{"compound": "Li6Cu2In", "space_group": "Immm, no. 71", "method": "DFT (PBEsol)", "volume [Å³/atom]": 15.1}
{"compound": "PdCo2AsTe", "space_group": "P2_1/m, no. 11", "method": "SevenNet-0 (machine-learned potential)", "shear modulus (Hill average) [GPa]": 22.96, "Young's modulus (Hill average) [GPa]": 63.45, "Poisson's ratio (Hill average)": 0.382, "longitudinal speed of sound in a polycrystal [km/s]": 3.826, "transverse speed of sound in a polycrystal [km/s]": 1.673, "elastic Debye temperature [K]": 217.6}
{"compound": "copper aluminate", "space_group": "Fd-3m, no. 227", "system": "-0.5% uniaxial strain along [001]", "method": "PBEsol+DMFT", "largest lasting moment of a d shell in the paramagnet [μB]": 0.947, "largest instantaneous moment of a d shell [μB]": 0.976}
{"compound": "LaMnTiGe2", "space_group": "I-4m2", "method": "MS-PBEl", "remark": "doubtful", "net moment [μB/atom]": 0.38}
{"compound": "YNi3B2", "space_group": "P6/mmm, no. 191", "system": "on the lattice of YRh3B2", "method": "hybrid DFT (HSE06)", "density of states within about 0.2 eV of the Fermi level [states/eV per atom]": 0.344, "spin polarisation near the Fermi level [%]": 9.54, "largest spin moment on one atom [μB]": 0.102}
{"compound": "Ba2YZrO6", "space_group": "C2/m, no. 12", "system": "at 20 GPa", "method": "MACE-MPA-0 (machine-learned potential)", "volume [Å³/atom]": 14.3}
{"compound": "L12 Fe3Ge", "system": "+1% uniaxial strain along [001]", "method": "DFT (PBEsol)", "volume [Å³/atom]": 11.5, "measured": "unstrained Fe3Ge (P63/mmc): volume 12.21 Å³/atom (diffraction)"}
{"compound": "Mg3CdPbSeTe4", "space_group": "Cm, no. 8", "method": "DFT (PBEsol)", "density [g/cm³]": 4.743, "mean distance to the nearest neighbour [Å]": 2.738, "lattice constant a [Å]": 23.66, "lattice constant b [Å]": 4.623, "lattice constant c [Å]": 6.530, "β of the conventional cell [°]": 105.7}
{"compound": "Fe3Sn2", "space_group": "R-3m, no. 166", "system": "-1.5% biaxial strain in the (0001) plane", "method": "DFT (PBEsol)", "lattice constant a [Å]": 5.169, "lattice constant c [Å]": 19.60, "density [g/cm³]": 8.894, "mean distance to the nearest neighbour [Å]": 2.552, "shortest distance from Fe to its first shell of neighbours [Å]": 2.497, "longest distance from Fe to its first shell of neighbours [Å]": 2.730, "measured": "unstrained Fe3Sn2 (rhombohedral, R-3m): a = 5.344, c = 19.845 Å"}
{"compound": "PdSBr", "space_group": "C2/m, no. 12", "method": "DFT (LDA)", "calculated band gap [eV]": 0.50}
{"compound": "Ti4ZnSiC2", "space_group": "P-6m2", "method": "DFT (r2SCAN)", "energy of formation [eV/atom]": -0.78}
{"compound": "K2O", "space_group": "R-3m", "method": "DFT (LDA)", "remark": "doubtful: it relaxed to a cell whose proportions differ from the given one's by over 8%", "mean electron mass [m_e]": 0.45}
{"compound": "LaMn2Si2C", "space_group": "P4/mmm, no. 123", "system": "spins alternating (100) planes", "method": "DFT (r2SCAN)", "net moment [μB/atom]": 0.00}
{"compound": "In2AgSb", "space_group": "P4/mmm, no. 123", "method": "MS0", "density of states within about 0.2 eV of the Fermi level [states/eV per atom]": 0.439, "mean Fermi velocity [10⁵ m/s]": 10.03}
{"compound": "ScCu2O4", "space_group": "I41/a", "method": "DFT (PBEsol)", "energy of formation [eV/atom]": -1.66}
{"compound": "TaMoW6", "space_group": "Cmmm, no. 65", "method": "DFT (r2SCAN)", "bulk modulus [GPa]": 301}
{"compound": "Ba2Sc2O5", "space_group": "P4/mmm, no. 123", "system": "at 3 GPa", "method": "HLE16", "remark": "doubtful", "hole mass (harmonic mean over directions) [m_e]": 1.527}
{"compound": "Au5Cu4Bi", "space_group": "P3m1, no. 156", "method": "LDA+SOC", "remark": "doubtful: it includes the strain energy of another functional's geometry", "energy of formation [eV/atom]": 0.11}
{"compound": "Mg3LaZr2", "space_group": "P4/mmm", "method": "vdW-DF-cx", "remark": "doubtful: it includes the strain energy of another functional's geometry", "energy of formation [eV/atom]": 0.07}
{"compound": "Cd4HgS3Te2", "space_group": "Cm, no. 8", "method": "MACE-MPA-0 (machine-learned potential)", "volume [Å³/atom]": 30.1}
{"compound": "PbMoSe3Te", "space_group": "Pm", "method": "hybrid DFT (HSE06)", "remark": "doubtful: it includes the strain energy of another functional's geometry", "energy of formation [eV/atom]": -0.14}
{"compound": "AlSiSb", "space_group": "P3m1", "system": "+3% biaxial strain in the (11-20) plane", "method": "M06-2X", "calculated band gap [eV]": 2.17}
{"compound": "Sb2Se2Te", "space_group": "R3m, no. 160", "system": "+1.5% shear strain between [11-20] and [1-100]", "method": "B1WC", "calculated smallest direct gap [eV]": 0.851}
{"compound": "InB3As4", "space_group": "Cm, no. 8", "method": "rSCAN", "density of states within about 0.2 eV of the Fermi level [states/eV per atom]": 0.207}